First-principles data

Formula  Space group  System  Theory  Remark  Highest zone-center phonon frequency [cm⁻¹]  observed
Hf₂TiWSi₈  C222  -  PET-OMAD-S (machine-learned potential)  without LO-TO splitting  409  -
AlBPSb  R3m  -  DFT (PBE)  without LO-TO splitting  659  -
B31 nickel monosilicide  -  under uniaxial strain of +1.2% in the [001] direction  GFN1-xTB (tight binding)  doubtful: it relaxed to a cell whose proportions differ from the given one's by over 8%; without LO-TO splitting  291  NiSi (Pnma): highest zone-centre phonon 398 cm⁻¹ (film, Raman scattering at room temperature)
rocksalt cesium chloride  Fm3̄m  -  PBE+D3(BJ)  without LO-TO splitting  99  CsCl (Pm-3m): highest zone-centre phonon 101 cm⁻¹ (film, far-infrared transmission)
ScSbO4  Cmmm  +5.4% shear strain between [001] and [010]  DFT (PBE)  without LO-TO splitting  731  -
ordered Hf₀.₅Zr₀.₅  P6̄m2  -  DFT (PBEsol)  without LO-TO splitting  135  -
MoTe2  -  sheet, +1% biaxial strain in its plane  DFT (PBEsol)  without LO-TO splitting  295  -
fluorite calcium fluoride  -  (001) biaxial strain, ε = -1%  SevenNet-0+D3(BJ) (machine-learned potential)  without LO-TO splitting  313  unstrained CaF2 (fluorite, Fm-3m): highest zone-centre phonon 320 cm⁻¹ (Raman spectroscopy)
CaZnO₂  C2/m  -  DFT (PBEsol)  without LO-TO splitting  512  -
CoRuAl₂  P4/mmm  under uniaxial strain of +1.5% in the [001] direction  DFT (PBEsol)  without LO-TO splitting  375  -
BaPbSn₂O₆  Amm2  -  r2SCAN meta-GGA  without LO-TO splitting  702  -
natrite (soda ash)  -  -  r2SCAN meta-GGA  without LO-TO splitting  1458  Na2CO3 (C2/m): highest zone-centre phonon 1425 cm⁻¹ (film, 80 K, infrared absorption)
cubic lanthanum aluminum oxide  -  -  WC  without LO-TO splitting  690  -
Nb₂CN  P3̄m1  (0001) biaxial strain, ε = +1%  DFT (PBEsol)  without LO-TO splitting  721  -
Al₃Ge  P6₃/mmc  -  DFT (PBE)  without LO-TO splitting  279  -
ordered Ga₀.₅Al₀.₅P  P4̄m2  -  PBE+D3(BJ)  without LO-TO splitting  441  -
BaZnOS  Cmcm  -  DFT (PBEsol)  without LO-TO splitting  600  -
Ca₂SbTaO₆  P4/mmm  -  MACE-MPA-0 (machine-learned potential)  without LO-TO splitting  680  -
Li₂PdO₂  Immm  (100) biaxial strain, ε = +2%  PET-OMat-S (machine-learned potential)  without LO-TO splitting  540  -
CuNiF₄  Cmmm  -  PET-OMat-S (machine-learned potential)  without LO-TO splitting  482  -
antifluorite potassium monoxide  Fm3̄m  under uniaxial strain of +1.6% in the [111] direction  DFT (PBEsol)  without LO-TO splitting  209  -
Li₂BiAsO₆  P4/m  -  MACE-MPA-0 (machine-learned potential)  without LO-TO splitting  760  -
β-tin(II) selenide  -  biaxially strained by +1.6% in the (010) plane, cell otherwise fixed  rev-vdW-DF2  without LO-TO splitting  162  -
ZnSnO2  P4mm  -  PBE+D3(BJ)  without LO-TO splitting  518  -
CdY₂S₄ thiospinel  -  -  DFT (PBEsol)  without LO-TO splitting  333  -
zincblende Si₀.₅Ge₀.₅  F4̄3m  -  DFT (PBE)  without LO-TO splitting  395  Si0.5Ge0.5 (diamond-type random alloy, Fd-3m): highest zone-centre phonon 490 cm⁻¹ (film, 300 K, Raman scattering)
SiSb₂  Pa3̄  -  PBE+D3  without LO-TO splitting  243  -
HfVTi2Si4  Pmm2  -  PET-OMat-S (machine-learned potential)  without LO-TO splitting  402  -
Pt₃CoSi₄  Pm  -  PET-OMat-S (machine-learned potential)  without LO-TO splitting  441  -
hexagonal gallium(III) phosphide  -  under uniaxial strain of +2.4% in the [112̄0] direction, other dimensions fixed  DFT (PBEsol)  without LO-TO splitting  359  unstrained GaP (zinc blende, F-43m): highest zone-centre phonon 367 cm⁻¹ (Raman spectroscopy)
NbRuB  P-62m  -  PET-OMat-S (machine-learned potential)  without LO-TO splitting  554  -
germanium monoselenide (GeSe)  -  two-dimensional crystal, +1.2% uniaxial strain along the shortest lattice vector  DFT (PBEsol)  without LO-TO splitting  240  -